{"compound": "Al5WTi2", "space_group": "Pmm2, No. 25", "system": "biaxial ε∥ = -1%, (001) plane", "method": "GGA-PBEsol", "atomic volume [Å³/atom]": 15}
{"compound": "ZnMg6O7", "space_group": "R-3m, No. 166", "system": "uniaxially strained by -1.6% along [0001]", "method": "PBE+D3(BJ)", "calculated band gap Eg [eV]": 3.3}
{"compound": "LuYSi2O7", "space_group": "C2, No. 5", "system": "biaxial ε∥ = +0.8%, (001) plane", "method": "GGA-PBE", "conduction-band effective mass [m_e]": 0.49}
{"compound": "Cu3PS3", "space_group": "R3c, No. 161", "method": "AM05", "conduction-band effective mass [m_e]": 0.48}
{"compound": "NiFe", "space_group": "P-6m2", "observed": "NiFe (P4/mmm): volume = 11.49 Å³/atom (diffraction)", "method": "WC", "atomic volume [Å³/atom]": 11}
{"compound": "titanium orthosilicate", "space_group": "Pmma, No. 51", "method": "GGA-PBE", "enthalpy of formation [eV per atom]": -2.9}
{"compound": "Sc2YN3", "space_group": "C2/m, No. 12", "method": "r²SCAN+rVV10", "calculated direct band gap [eV]": 0.870}
{"compound": "Ga2Pt2TiSr", "space_group": "Imm2, No. 44", "method": "DFT-LDA", "remark": "doubtful: it includes the strain energy of another functional's geometry", "enthalpy of formation [eV per atom]": -0.6}
{"compound": "CePdSn", "space_group": "F-43m", "method": "GGA-PBEsol", "remark": "without LO-TO splitting", "maximum zone-center phonon frequency (no LO-TO splitting) [cm^-1]": 145}
{"compound": "ordered Ga0.625Al0.375N", "space_group": "Cm, No. 8", "method": "SevenNet-l3i5 (machine-learned potential)", "atomic volume [Å³/atom]": 11}
{"compound": "WSnO5", "space_group": "Pmn2_1, No. 31", "method": "PBE0@PBE", "calculated direct band gap [eV]": 3.601}
{"compound": "Fe21Sc2B6", "space_group": "Fm-3m, No. 225", "method": "GGA-PBE", "total magnetic moment per atom [μB per atom]": 1.4}
{"compound": "ordered Zn0.5Cd0.5Al2Se4", "space_group": "C2, No. 5", "method": "r²SCAN+rVV10", "calculated direct band gap [eV]": 2.687}
{"compound": "romarchite (tin monoxide)", "observed": "volume = 18.13 Å³/atom (296 K, diffraction)", "method": "r²SCAN+rVV10", "atomic volume [Å³/atom]": 17}
{"compound": "Ga3AsSb2", "space_group": "I-4m2", "method": "MACE-MPA-0 (machine-learned potential)", "Hill-averaged shear modulus GH [GPa]": 26.90, "Young's modulus (Voigt–Reuss–Hill average) [GPa]": 68.55, "C11 [GPa]": 91.87, "C12 [GPa]": 18.68, "C13 [GPa]": 40.04, "C33 [GPa]": 73.94}
{"compound": "HfW2NbC4", "space_group": "Pmm2", "method": "WC", "enthalpy of formation [eV per atom]": -0.2}
{"compound": "ordered KTa0.5Nb0.5O3", "space_group": "Fm-3m, No. 225", "method": "r²SCAN+D3(BJ)-ATM", "enthalpy of formation [eV per atom]": -2.9}
{"compound": "ZrK4CO6", "space_group": "Imm2, No. 44", "method": "GGA-PBEsol", "remark": "doubtful", "harmonic mean of the directional hole effective masses [m_e]": 3.882}
{"compound": "gold", "system": "pressurized to 4 GPa", "observed": "Au (Fm-3m) at ambient pressure: plasma energy = 8.89 eV (Drude fit to optical data)", "method": "r²SCAN", "density of states within about 0.2 eV of the Fermi energy [states/eV per atom]": 0.261, "Fermi-surface average of vF [10⁵ m/s]": 14.46, "direction-averaged Drude plasma frequency [eV]": 9.367, "ρ × λ (directional average) [10⁻¹⁶ Ω m²]": 8.221}
{"compound": "Y3LuO6", "space_group": "R3", "system": "+2.4% biaxial strain in the (0001) plane", "method": "GGA-PBEsol", "conduction-band effective mass [m_e]": 0.45}
{"compound": "AlGaO3", "space_group": "R32", "method": "r²SCAN", "remark": "doubtful", "harmonic mean of the directional hole effective masses [m_e]": 1.492}
{"compound": "GeSi2O6", "space_group": "C222, No. 21", "system": "biaxial ε∥ = -1.5%, (001) plane", "method": "PET-MAD-S 1.6 (machine-learned potential)", "atomic volume [Å³/atom]": 14}
{"compound": "yttrium niobate", "space_group": "P-4m2, No. 115", "observed": "YNbO4 (M fergusonite (monoclinic), C2/c): highest zone-centre phonon = 832 cm⁻¹ (Raman-active modes only, Raman spectroscopy)", "method": "GGA-PBEsol", "remark": "without LO-TO splitting", "maximum zone-center phonon frequency (no LO-TO splitting) [cm^-1]": 647}
{"compound": "1T-platinum diselenide", "system": "biaxial ε∥ = -3%, (0001) plane", "method": "DFT-LDA", "density of states within about 0.2 eV of the Fermi energy [states/eV per atom]": 0.257}
{"compound": "Sr2CdGaBi4", "space_group": "I-4m2", "method": "GGA-PBE", "remark": "doubtful", "length of lattice vector c [Å]": 21.36}
{"compound": "TiNbO4", "space_group": "P4/mmm, No. 123", "system": "+1.6% strain along the [001] axis, no transverse cell relaxation", "method": "MACE-MPA-0 (machine-learned potential)", "E_strain [meV/atom]": 4.063, "axial stress under uniaxial loading (tensile positive) [GPa]": 7.936}
{"compound": "Cr2GaCuSe6", "space_group": "R3, No. 146", "system": "uniaxially strained by +1% along [0001]", "method": "r²SCAN", "total magnetic moment per atom [μB per atom]": 0.4}
{"compound": "alpha-tungsten monoboride", "space_group": "I4_1/amd, No. 141", "system": "biaxial ε∥ = +1.6%, (001) plane", "observed": "unstrained WB (I41/amd): band gap = 0 eV (a metal, no gap)", "method": "GGA-PBEsol", "calculated band gap Eg [eV]": 0.0}
{"compound": "manganese(II) sulfate", "space_group": "F-43m, No. 216", "system": "pressurized to 1.5 GPa", "method": "r²SCAN", "total magnetic moment per atom [μB per atom]": 0.8}
{"compound": "Lu2ScAlO6", "space_group": "P-6m2", "method": "GGA-PBEsol", "calculated density [g cm⁻³]": 7.096, "mean nearest-neighbour distance [Å]": 1.997, "lattice parameter along the a axis [Å]": 3.446, "length of lattice vector c [Å]": 11.78, "average distance from the Lu site to its 6 nearest neighbors [Å]": 2.230}
{"compound": "SnSb2Te4", "system": "sheet", "method": "DFT-LDA", "ionization potential (IP) [eV]": 5.0}
{"compound": "beryllium oxide", "space_group": "Fm-3m, No. 225", "method": "GGA-PBEsol", "remark": "doubtful: it includes the strain energy of another functional's geometry", "energy per atom referenced to the P42/mnm structure [meV/atom]": 414.6}